DFT (r2SCAN) run on Mn3RuC (P-4m2) finished: calculated band-gap energy = 0.0 eV
hybrid DFT (HSE06) run on Ru2BaO7 (Ama2, orthorhombic) finished: calculated band-gap energy = 0.5 eV
hybrid DFT (HSE06) run on Cs2ZrMoO6 (Fm-3m) finished: calculated band-gap energy = 2.6 eV
hybrid DFT (HSE06) run on TiAl3Na2Cs3F18 (Cm, monoclinic) finished: calculated band-gap energy = 6.7 eV
hybrid DFT (HSE06) run on Cd2BiK3O6 (C2/m, monoclinic) finished: calculated band-gap energy = 2.6 eV
hybrid DFT (HSE06) run on B5C2 (P21/c, monoclinic) finished: calculated band-gap energy = 3.7 eV
hybrid DFT (HSE06) run on SnCaO3 (R-3, rhombohedral) finished: calculated band-gap energy = 4.8 eV; vs lab value: band gap = 4.4 eV (powder, optical absorption)
DFT (r2SCAN) run on GaFe2La2Ge2Si (P1, triclinic) finished: calculated band-gap energy = 0.0 eV
DD-RSH-CAM run on AlBO3 (C2/c, monoclinic) finished: calculated band-gap energy = 10.6 eV
DFT (r2SCAN) run on RuAgLaO4 (P21/c, monoclinic) finished: calculated band-gap energy = 0.2 eV
hybrid DFT (HSE06) run on HfMnN2 (I41/amd, tetragonal) finished: calculated band-gap energy = 0.0 eV
hybrid DFT (HSE06) run on SrB2O3(OH)2 (P31m) finished: calculated band-gap energy = 8.5 eV
HSE06+D3 run on MoMgF8 (P2/c, monoclinic) finished: calculated band-gap energy = 4.3 eV
DFT (r2SCAN) run on RuCu2O6 (P2/m, monoclinic) finished: calculated band-gap energy = 0.0 eV
hybrid DFT (HSE06) run on spinel Al2ZnSe4 finished: calculated band-gap energy = 2.5 eV; vs lab value: Al2ZnSe4 (phase not stated): band gap = 3.68 eV (single crystal, 10 K, direct, A exciton series limit, E||c, excitonic reflection spectra)
DFT (r2SCAN) run on NiDySb2 (P4/nmm, tetragonal) (remark: 4f levels left out) finished: calculated band-gap energy = 0.0 eV
r2SCAN+rVV10 run on HgMoS2 (R3m) finished: calculated band-gap energy = 0.1 eV
hybrid DFT (HSE06) run on Sn2Mn3Li4O9 (P63cm, hexagonal) finished: calculated band-gap energy = 2.3 eV
DFT (r2SCAN) run on MoZn2SrN4 (P3121, trigonal) finished: calculated band-gap energy = 2.1 eV
r2SCAN+U run on Rh3GaCu2O7 (P21/m, monoclinic), spin-unpolarized finished: calculated band-gap energy = 1.1 eV
hybrid DFT (HSE06) run on Al4In3TlSe8 (P-1, triclinic) finished: calculated band-gap energy = 0.0 eV
hybrid DFT (HSE06) run on LiCN (Cmcm, orthorhombic) finished: calculated band-gap energy = 0.0 eV
hybrid DFT (HSE06) run on CdK4Cs2P2Te (R-3m, rhombohedral) finished: calculated band-gap energy = 1.6 eV
DFT (r2SCAN) run on B1 RbF finished: calculated band-gap energy = 6.4 eV; vs lab value: band gap = 10.3 eV (rock salt, mostly low-temperature values)